Calculations on titanium-site niobium (Nb_Ti) in tetragonal TiNi2ZnAl4 (I4/mmm) (1/4 substitution) with r²SCAN yield a lattice parameter a of 3.919 angstrom, a lattice parameter c of 14.11 angstrom, an average of the 12 shortest interatomic distances from the doping site of 2.798 angstrom and a lattice volume change on a per-atom basis of 0.114 %.

With r²SCAN, we obtain for monoclinic W9NiSi6 (C2) a lattice parameter a of 10.74 angstrom, a cell parameter along the b axis of 9.552 angstrom and a lattice parameter c of 4.902 angstrom.

Calculations on FeZn2 (Cmcm) with r²SCAN yield a lattice parameter a of 2.621 angstrom, a cell parameter along the b axis of 14.12 angstrom, a lattice parameter c of 4.231 angstrom, a density ρ of 7.913 g/cm3, a ⟨dNN⟩ of 2.563 angstrom and a minimum atomic pair distance r_min of 2.516 angstrom.

Calculations on orthorhombic Fe2CoSn3 (Cmmm) with GGA-PBEsol yield a lattice parameter a of 5.109 angstrom, a cell parameter along the b axis of 9.247 angstrom, a lattice parameter c of 4.263 angstrom, a density ρ of 8.687 g/cm3, a ⟨dNN⟩ of 2.573 angstrom and an average distance between Co and its 10 nearest neighbours of 2.611 angstrom.

Calculations on Pb2TiNbO6 (Fm-3m) with r²SCAN yield a lattice parameter a of 7.997 angstrom.

Calculations on monoclinic GaNbO4 (C2/m) with HSE yield a lattice parameter a of 12.50 angstrom, a cell parameter along the b axis of 3.779 angstrom, a lattice parameter c of 6.611 angstrom, a density ρ of 5.063 g/cm3, a ⟨dNN⟩ of 1.876 angstrom and an angle between the a and c axes of the conventional cell of 107.9 degrees. As measured, it has a = 12.66, b = 3.792, c = 6.615 Å (diffraction, on the paper's own axes).

With r2SCAN+D3(BJ), we obtain for HfPt2S3Se3 (P3m1) a lattice parameter a of 3.638 angstrom and a lattice parameter c of 16.50 angstrom.

Calculations on Pb substituting for Ca (4-fold site) in Ca5Sn3H (Fmmm) (1 in 20) with r²SCAN yield a lattice parameter a of 11.39 angstrom, a cell parameter along the b axis of 11.40 angstrom, a lattice parameter c of 15.24 angstrom, an average of the 4 shortest interatomic distances from the doping site of 3.199 angstrom and a lattice volume change on a per-atom basis of -0.617 %.

Calculations on Si substituting for Sb in Ba2NiSbO6 (Fm-3m) (1 in 4) with r²SCAN yield a lattice parameter a of 7.947 angstrom, an average of the 6 shortest interatomic distances from the doping site of 1.867 angstrom and a lattice volume change on a per-atom basis of -2.774 %.

Calculations on tin-site tellurium (Te_Sn) in 4H-SnS2 (P63mc) (1/18 substitution) with r2SCAN+D3(BJ) yield a lattice parameter a of 3.668 angstrom, a lattice parameter c of 11.92 angstrom, an average of the 6 shortest interatomic distances from the doping site of 2.656 angstrom and a lattice volume change on a per-atom basis of 0.474 %.

Calculations on monoclinic ScGa3Al3N7 (Cm) with r²SCAN yield a lattice parameter a of 10.54 angstrom, a cell parameter along the b axis of 3.175 angstrom and a lattice parameter c of 9.546 angstrom.

Calculations on tantalum-site hafnium (Hf_Ta) in monoclinic LuTaO4 (P21/c) (1/8 substitution) with r²SCAN yield a lattice parameter a of 7.498 angstrom, a cell parameter along the b axis of 5.231 angstrom, a lattice parameter c of 7.487 angstrom, an average of the 6 shortest interatomic distances from the doping site of 2.077 angstrom and a lattice volume change on a per-atom basis of 0.137 %.

Calculations on Cl substituting for O (site 1 of 2) in Sr3IrO6 (R-3) (1 in 24) with HSE (remark: not the ground state) yield a lattice parameter a of 9.887 angstrom, a lattice parameter c of 11.51 angstrom, an average distance from the dopant site to its nearest neighbor of 2.360 angstrom and a lattice volume change on a per-atom basis of 2.498 %.

Calculations on tin-site hafnium (Hf_Sn) in α-SnO (P4/nmm) (1/16 substitution) with r2SCAN+rVV10 yield a lattice parameter a of 3.792 angstrom, a lattice parameter c of 4.662 angstrom, an average of the 4 shortest interatomic distances from the doping site of 2.037 angstrom and a lattice volume change on a per-atom basis of -2.239 %.

With r²SCAN, we obtain for orthorhombic Sc2IrCrO8 (Cmmm) a lattice parameter a of 6.465 angstrom, a cell parameter along the b axis of 6.659 angstrom and a lattice parameter c of 6.170 angstrom.

Calculations on trigonal Ta10Ge7 (P-31m) with r²SCAN yield a lattice parameter a of 7.754 angstrom and a lattice parameter c of 5.384 angstrom.

Calculations on nickel-site gold (Au_Ni) (3-fold site) in rhombohedral SrNi12B6 (R-3m) (8.33% Au-doped) with r²SCAN yield a lattice parameter a of 9.616 angstrom, a lattice parameter c of 7.438 angstrom, an average of the 3 shortest interatomic distances from the doping site of 2.316 angstrom and a lattice volume change on a per-atom basis of 4.052 %.

Calculations on orthorhombic Ag3NbSe2Te2 (Cmm2) with r²SCAN yield a lattice parameter a of 8.676 angstrom, a cell parameter along the b axis of 9.181 angstrom and a lattice parameter c of 6.302 angstrom.

Calculations on tetragonal MgLa3In12 (P4/mmm) with r²SCAN yield a lattice parameter a of 4.743 angstrom and a lattice parameter c of 18.76 angstrom.

Calculations on niobium-site bismuth (Bi_Nb) in orthorhombic Ca5NbN4F2 (Amm2) (1/4 substitution) with r²SCAN yield a lattice parameter a of 6.977 angstrom, a cell parameter along the b axis of 9.736 angstrom, a lattice parameter c of 5.816 angstrom, an average of the 4 shortest interatomic distances from the doping site of 2.357 angstrom and a lattice volume change on a per-atom basis of 1.682 %.

Calculations on cadmium-site sodium (Na_Cd) in monoclinic Pb3CdS2Te2 (Pm) (1/4 substitution) with r²SCAN yield a lattice parameter a of 7.559 angstrom, a cell parameter along the b axis of 4.347 angstrom, a lattice parameter c of 7.532 angstrom, an average of the 3 shortest interatomic distances from the doping site of 2.995 angstrom and a lattice volume change on a per-atom basis of -0.266 %.

With r²SCAN, we obtain for tantalum-site rhenium (Re_Ta) in orthorhombic Ta2O5 (Cmmm) (1/8 substitution) a lattice parameter a of 3.850 angstrom, a cell parameter along the b axis of 12.96 angstrom, a lattice parameter c of 3.844 angstrom, an average of the 6 shortest interatomic distances from the doping site of 1.950 angstrom and a lattice volume change on a per-atom basis of -0.595 %.

Calculations on Sn substituting for As in Pt5GaAs (P4/mmm) (1 in 4) with r²SCAN yield a lattice parameter a of 3.952 angstrom, a lattice parameter c of 7.179 angstrom, an average of the 8 shortest interatomic distances from the doping site of 2.636 angstrom and a lattice volume change on a per-atom basis of 1.776 %.

Calculations on cobalt-site copper (Cu_Co) in tetragonal CoPtO4 (I41md) (1/4 substitution) with r²SCAN yield a lattice parameter a of 6.283 angstrom, a lattice parameter c of 6.088 angstrom, an average of the 6 shortest interatomic distances from the doping site of 1.964 angstrom and a lattice volume change on a per-atom basis of 3.104 %.

Calculations on orthorhombic Cd2MgZnTe4 (Amm2) with HSE yield a lattice parameter a of 4.542 angstrom, a cell parameter along the b axis of 9.106 angstrom, a lattice parameter c of 12.86 angstrom, a density ρ of 5.152 g/cm3, a ⟨dNN⟩ of 2.741 angstrom and an average distance between Mg and its 4 nearest neighbours of 2.775 angstrom.

Calculations on Sb substituting for S (site 1 of 2) in Ag2Al2S3Se (C2) (1 in 12) with r²SCAN yield a lattice parameter a of 12.20 angstrom, a cell parameter along the b axis of 5.759 angstrom, a lattice parameter c of 5.891 angstrom, an average of the 4 shortest interatomic distances from the doping site of 2.659 angstrom and a lattice volume change on a per-atom basis of 2.340 %.

With GGA-PBEsol, we obtain for Mn substituting for Fe (site 1 of 3) in Fe3Co2Ni3 (P4mm) (8.33% Mn) (remark: doubtful) a lattice parameter a of 2.455 angstrom, a lattice parameter c of 14.10 angstrom, an average of the 12 shortest interatomic distances from the doping site of 2.475 angstrom and a lattice volume change on a per-atom basis of -0.567 %.

Calculations on monoclinic Hf2CoNiSi2Ge2 (Pm) with r²SCAN yield a lattice parameter a of 5.535 angstrom, a cell parameter along the b axis of 3.784 angstrom, a lattice parameter c of 6.232 angstrom, a density ρ of 9.517 g/cm3, a ⟨dNN⟩ of 2.423 angstrom and an average distance between Si and its 3 nearest neighbours of 2.301 angstrom.

Calculations on In6Ga2PtO8 (Fm-3m) with HSE yield a lattice parameter a of 10.02 angstrom, a density ρ of 7.603 g/cm3, a ⟨dNN⟩ of 2.058 angstrom and an average distance between Ga and its 4 nearest neighbours of 1.889 angstrom. When it is measured, a = 10.013 Å (powder, diffraction).

Calculations on silicon-site tungsten (W_Si) in orthorhombic Cu2ZnSiS4 (Pmn21) (1/4 substitution) with HSE yield a lattice parameter a of 7.420 angstrom, a cell parameter along the b axis of 6.496 angstrom, a lattice parameter c of 6.181 angstrom, an average of the 4 shortest interatomic distances from the doping site of 2.295 angstrom and a lattice volume change on a per-atom basis of 1.612 %.

With r²SCAN, we obtain for tetragonal Ga2AlPSb2 (I-4m2) a lattice parameter a of 4.183 angstrom and a lattice parameter c of 17.82 angstrom.

Calculations on gallium-site aluminum (Al_Ga) in tetragonal CaScGa (P4/nmm) (1/8 substitution) with r²SCAN yield a lattice parameter a of 4.767 angstrom, a lattice parameter c of 7.002 angstrom, an average of the 5 shortest interatomic distances from the doping site of 2.895 angstrom and a lattice volume change on a per-atom basis of 0.876 %.